Calculations on Ni in I4/mmm with WC yield a volume per atom of 10.3 Å³/atom. Measurements on Ni (Fm-3m) find a volume of 10.94 Å³/atom (diffraction).
Calculations on monoclinic AlGa2InO6 in Cm (12 GPa) with HSE06@PBE yield a computed band gap Eg of 4.10 eV.
Calculations on monoclinic AlGaInP3 in Cm (-0.5% [010] uniaxial strain) with GLLB-SC yield a computed band gap Eg of 2.59 eV.
Calculations on low cristobalite (SiO2) with PET-MAD-S 1.6 (machine-learned potential) yield a volume per atom of 14.4 Å³/atom. Experimentally, it has a volume of 14.27 Å³/atom (diffraction).
Calculations on rhombohedral Co3IrSi4 in R3 with SevenNet-0 (machine-learned potential) yield a heat of formation of -0.61 eV/atom.
With EAM (force field), we obtain for tetragonal NiPtCoFe3 in P4mm (remark: doubtful: it relaxed to a cell whose proportions differ from the given one's by over 8%; without LO-TO splitting) a highest-frequency Γ mode without LO–TO splitting of 284 cm-1.
Calculations on Pd2Au in Cmcm (at 8 GPa) with DFT-PBEsol yield a volume per atom of 14.8 Å³/atom.
Calculations on orthorhombic NiPdCoFe in Pmm2 with DFT-PBEsol yield a density of states N(E) averaged over approximately EF ± 0.4 eV of 0.866 states/eV per atom, a spin polarisation near the Fermi level of -58.61 % and a highest spin moment of any atom of 3.045 μ_B.
With DFT-PBEsol, we obtain for tetragonal Ti2SrBaO6 in P4/mmm (+2.4% [100] uniaxial strain) a CBM effective mass of 0.56 m0.
Calculations on rhombohedral ZnMg2 in R32 with MACE-MPA-0 (machine-learned potential) yield a volume per atom of 20.0 Å³/atom.
Calculations on orthorhombic Ti2N2IBr in Pmm2 with PBE+D3(BJ) yield a bulk modulus B0 of 47 GPa.
Calculations on fluorite-type CoSi2 in Fm-3m with DFT-r2SCAN yield a density of states N(E) averaged over approximately EF ± 0.2 eV of 0.324 states/eV per atom and a mean carrier speed at the Fermi energy of 7.837 10⁵ m/s.